{"formula": "NaSbO2(001) slab", "sg": "C2/c, #15", "case": "10.9 Å thin film", "xc": "vdW-DF-cx", "VBM depth below vacuum [eV]": 4.69}
{"formula": "In2PSb(11-20) slab", "sg": "P3m1, #156", "case": "6.7 Å thin film", "xc": "PBE+D3", "VBM depth below vacuum [eV]": 4.98}
{"formula": "InGa2AsSb2(11-20) slab", "sg": "P3m1, #156", "case": "4.4 Å thin film", "xc": "BLYP", "VBM depth below vacuum [eV]": 4.60}
{"formula": "rock-salt SnSe(001) slab", "sg": "Fm-3m, #225", "case": "12.0 Å thin film", "xc": "PBEsol", "VBM depth below vacuum [eV]": 4.23, "experimental value": "SnSe (orthorhombic (GeS-type, Pnma)): ionisation energy 4.92 eV ((100) face, XPS secondary cut-off)"}
{"formula": "InAl2Sb3(010) slab", "sg": "Imm2, #44", "case": "6.7 Å thin film", "xc": "r2SCAN", "VBM depth below vacuum [eV]": 4.99}
{"formula": "WMoSe4", "sg": "Pmma", "case": "sheet, 1 layer", "xc": "PBE+D3(BJ)", "VBM depth below vacuum [eV]": 5.18}
{"formula": "Mg2CdHg2S2Te3(010) slab", "sg": "Cm, #8", "case": "4.4 Å thin film", "xc": "HSE06", "VBM depth below vacuum [eV]": 6.19}
{"formula": "chalcopyrite AgGaS2(110) slab", "sg": "I-42d, #122", "case": "6.1 Å thin film", "xc": "r²SCAN+D4", "VBM depth below vacuum [eV]": 6.17}
{"formula": "Al2SeS", "case": "neutral Se vacancy in a sheet, 36-atom cell", "xc": "r2SCAN", "remark": "doubtful", "VBM depth below vacuum [eV]": 5.84}
{"formula": "Ga2Se3", "case": "film, in (010) orientation,, about 12 Å thick, with tellurium in place of the outermost selenium", "xc": "PBE0@PBE", "VBM depth below vacuum [eV]": 6.17}
{"formula": "rhombohedral LiNbO3(11-20) slab", "sg": "R3c, #161", "case": "10.3 Å thin film", "xc": "HSE06@PBE", "VBM depth below vacuum [eV]": 8.14}
{"formula": "InAl4Sb5", "sg": "R3m", "case": "(11-20) surface, 4.4 Å film", "xc": "LDA", "VBM depth below vacuum [eV]": 5.26}
{"formula": "SiGe", "sg": "Pmma", "case": "(100) surface, 3.9 Å film, hydrogen-capped", "xc": "HSEsol", "VBM depth below vacuum [eV]": 5.47}
{"formula": "GaSb(110) slab", "case": "8.6 Å thin film", "xc": "WC", "VBM depth below vacuum [eV]": 4.54, "experimental value": "ionisation energy 4.76 eV (single crystal, (110) face, photoelectric threshold)"}
{"formula": "ilmenite-type ZnSnO3(0001) slab", "sg": "R-3, #148", "case": "14.3 Å thin film", "xc": "PBEsol", "VBM depth below vacuum [eV]": 7.04}
{"formula": "KYS2(11-20) slab", "sg": "R-3m, #166", "case": "4.1 Å thin film", "xc": "HSE06@PBE", "VBM depth below vacuum [eV]": 6.04}
{"formula": "thortveitite-type Cd2As2O7", "sg": "C2/m", "case": "(110) surface, 16.7 Å film", "xc": "PBE+D3", "VBM depth below vacuum [eV]": 7.24}
{"formula": "Cs2SnBr2I4(110) slab", "sg": "Imm2, #44", "case": "6.9 Å thin film", "xc": "PBE", "VBM depth below vacuum [eV]": 5.81}
{"formula": "GaAlNAs", "sg": "P3m1", "case": "(11-20) surface, 5.3 Å film", "xc": "PBEsol", "VBM depth below vacuum [eV]": 5.02}
{"formula": "alumotantite (AlTaO4)", "case": "(010)-oriented surface, 11.4 Å thin film", "xc": "PBE", "VBM depth below vacuum [eV]": 6.99}
{"formula": "stishovite (SiO2)", "sg": "P42/mnm", "case": "(001) surface, 6.7 Å film", "xc": "r²SCAN+D3(BJ)", "VBM depth below vacuum [eV]": 7.15, "experimental value": "SiO2 (amorphous): ionisation energy 9.4 eV"}
{"formula": "wurtzite ZnSe(10-10) slab", "sg": "P6_3mc, #186", "case": "3.5 Å thin film", "xc": "PBE", "VBM depth below vacuum [eV]": 5.76, "experimental value": "ZnSe (F-43m): ionisation energy 6.82 eV (vacuum-cleaved surface)"}
{"formula": "V3ReS8", "case": "two-dimensional crystal", "xc": "PBE+SOC", "VBM depth below vacuum [eV]": 5.98}
{"formula": "InGaSe2", "sg": "R3m, #160", "case": "two-dimensional crystal, 2 monolayers", "xc": "PBE+D3(BJ)", "remark": "doubtful", "VBM depth below vacuum [eV]": 5.37}